NbRh3 (Pm-3m): theory against experiment

Volume
- calculated, DFT (LDA): 13.97 Å³/atom
- calculated, PBE+D3: 14.3 Å³/atom
- calculated, DFT-PBE: 14.73 Å³/atom
- calculated, PET-MAD (a learned potential that was trained on r2SCAN), at its own relaxed structure and not DFT's: 14.46 Å³/atom
- calculated, revPBE: 14.91 Å³/atom
- calculated, DFT-PBEsol: 14.21 Å³/atom
- calculated, r2SCAN+D3: 14.26 Å³/atom
- calculated, optB88-vdW: 14.75 Å³/atom
- calculated, MS2: 14.3 Å³/atom
- calculated, PBE0: 14.23 Å³/atom
- calculated, DFT-r2SCAN: 14.45 Å³/atom
- calculated, SevenNet-l3i5 (machine-learned potential): 14.92 Å³/atom
- calculated, DFT-HSE06: 14.21 Å³/atom
- calculated, CHGNet 0.3.0 (machine-learned potential): 14.93 Å³/atom
- measured: 14.34 Å³/atom (diffraction)

Lattice constant a
- calculated, revPBE: 3.907 Å
- calculated, r2SCANh: 3.853 Å
- calculated, DFT (LDA): 3.82 Å
- calculated, DFT-r2SCAN: 3.866 Å
- calculated, HSEsol: 3.818 Å
- calculated, RPBE: 3.913 Å
- calculated, DFT-PBEsol: 3.845 Å
- calculated, r2SCAN0: 3.834 Å
- calculated, vdW-DF3-opt2: 3.868 Å
- calculated, r2SCAN+rVV10: 3.855 Å
- calculated, DFT-HSE06: 3.844 Å
- calculated, revPBE+D3: 3.833 Å
- calculated, DFT-PBE: 3.891 Å
- calculated, PBE0: 3.847 Å
- measured: 3.865 Å (diffraction)
- measured: 3.857 Å (diffraction)